Calculated properties

beta-zinc diphosphide | r2SCAN meta-GGA | volume 19.6 Å³ per atom [expt.: ZnP2 (P41212): volume = 19.99 Å³/atom (diffraction)]
LiPd5 in C2/m | r2SCAN meta-GGA | bulk modulus 150 GPa
NaSrVF6 in No. 19 | HSE06, on the structure from r2SCAN+U, of the electrons alone, at long wavelengths | birefringence 0.004 | refractive index 1.437
Zr3AlO in No. 63 | anisotropic Eliashberg theory in r2SCAN | superconducting temperature by anisotropic Eliashberg theory in r2SCAN 0.5 K
double perovskite strontium copper tellurate, start: r²SCAN | G0W0@r2SCAN | band gap by G0W0 from r2SCAN 2.39 eV | least direct gap within one spin by G0W0 from r2SCAN 2.65 eV | splitting of the conduction edge between the spins by G0W0 from r2SCAN 0.00 eV | splitting of the valence edge between the spins by G0W0 from r2SCAN 0.00 eV
hexagonal gallium telluride | strained cells' levels (r2SCAN, without spin-orbit coupling) | electrons' deformation potential 2.6 eV
orthorhombic zinc germanium nitride, wavelength: 355, thickness: 2000, diameter: 50, bias: 3, gap: HSE06, bands: semilocal, electron mobility: 390 | HSE06, with r2SCAN's spin-orbit correction (remark: with an input set by hand) | theoretical band gap in the photodiode 3.28 eV
La7Se8 in Fm-3m | r2SCAN meta-GGA | phonon-limited resistivity at 300 K along the best direction in r2SCAN 41.19 μΩ cm
In3GeO6 in Cmc21 | r2SCAN meta-GGA | phonon-limited resistivity at 300 K along the best direction in r2SCAN 24.47 μΩ cm
ZnSc2O4 in Fd-3m | HSE06 hybrid DFT | theoretical band gap 4.88 eV
CaFeTeO6 in No. 5 | r2SCAN meta-GGA | shear modulus 52 GPa | Young's modulus 134 GPa
BeAs2 in No. 98 | r2SCAN meta-GGA | net moment 0.00 μB per atom
VP2O6 in C2/c | r2SCAN+U | shear modulus 54.9 GPa | Young's modulus 137 GPa
BiScO4 in No. 13, temperature: 300, mass of: Bi, mass: 50.9 | Boltzmann equation in r2SCAN, with Bi's mass set to 50.9 | mean lattice thermal conductivity at 300 K by the Boltzmann equation in r2SCAN, with one element's mass changed 14.23 W/(m K) | lattice thermal conductivity in its best direction at 300 K by the Boltzmann equation in r2SCAN, with one element's mass changed 15.19 W/(m K) | lattice thermal conductivity in its worst direction at 300 K by the Boltzmann equation in r2SCAN, with one element's mass changed 13.39 W/(m K) | ratio of the best direction's lattice thermal conductivity to the worst's at 300 K by the Boltzmann equation in r2SCAN, with one element's mass changed 1.13 | mean lattice thermal conductivity with one isotope of each element at 300 K by the Boltzmann equation in r2SCAN, with one element's mass changed 14.24 W/(m K) | mean width of the phonons, as a share of their frequency, at 300 K by the Boltzmann equation in r2SCAN, with one element's mass changed 1.18 %
(1 1 0) FeIr7 surface in No. 225 | r2SCAN meta-GGA | surface energy 2.90 J/m²
rubidium stannate in No. 63 | HSEsol | theoretical band gap 4.02 eV
hexagonal BaAl2O4 in P63 | r2SCANh | net moment 0.00 μB per atom
wolframite-type magnesium tungstate in No. 13, gap: HSE06, wavelength: 589, thickness: 500 | r2SCAN with independent particles and HSE06's gap | spread of the onset of absorption between polarisations 0.22 eV | absorption coefficient at 589 nm 0.00 per μm | limiting solar efficiency of a film 500 nm thick 0.0 % | electronic permittivity by independent particles 4.38 | Abbe number 29.6
Sc3SnB in No. 221 | G0W0@r2SCAN | lifetime of electrons at 2 eV by G0W0 6.55 fs | inelastic mean free path of electrons at 2 eV by G0W0 1.3 nm | inelastic mean free path of electrons at 5 eV by G0W0 0.3 nm | lifetime of holes at 2 eV by G0W0 4.3 fs | inelastic mean free path of holes at 2 eV by G0W0 2.2 nm
Mg2Ga2Se5 in No. 164 | r2SCAN+rVV10 | density 4.64 g/cm³ | energy above competing phases 8 meV/atom | cohesive energy 3.62 eV/atom
Ca3N in No. 164, wavelength: 1064, thickness: 10 | DFT (PBEsol) | yellowness b* 23 | chroma C* 24 | share of sunlight that a flat surface absorbs 55 % | transmittance of daylight through a film 10 nm thick 67 % | width of the hyperbolic range of photon energy 0.00 eV | contrast of the reflectance between polarisations at 1064 nm 27 points
La4GeTe3 in I4/mmm, spin-orbit: if heavy | the Boltzmann equation for a metal (r2SCAN, scaled by Ziman's formula, with PBEsol's spin-orbit correction) | phonon-limited resistivity at 77 K by Ziman's formula 5.81 μΩ cm
FeB-type manganese monoboride | r2SCAN meta-GGA | largest atomic moment 2.15 μB | magnetisation 1.46 T | size of the spin polarisation at Fermi level 28 % | lead of parallel spins over the best other order 112 meV per magnetic atom [expt.: saturation moment per atom = 0.96 μB (extrapolated to 0 K)]
InAlO2 in Ima2 | r2SCAN+rVV10 | volume 14.0 Å³ per atom